Computed values

Within r²SCAN+rVV10, S3 Tl1 V1 in No. 186 is found to have a volume of 22 Å³/atom. Within r2SCAN, Eu1 O6 Sc2 Th1 in No. 31 is found to have a volume of 13 Å³/atom. Within HSE06, Al1 Ca1 F6 Li1 in No. 149 is found to have a volume of 12 Å³/atom. When Al1 Ca1 F6 Li1 (P-31c) is measured, the volume is 11.63 Å³/atom (diffraction). Within r²SCAN+rVV10, Nb7C in I4/mmm is found to have a volume of 16 Å³/atom.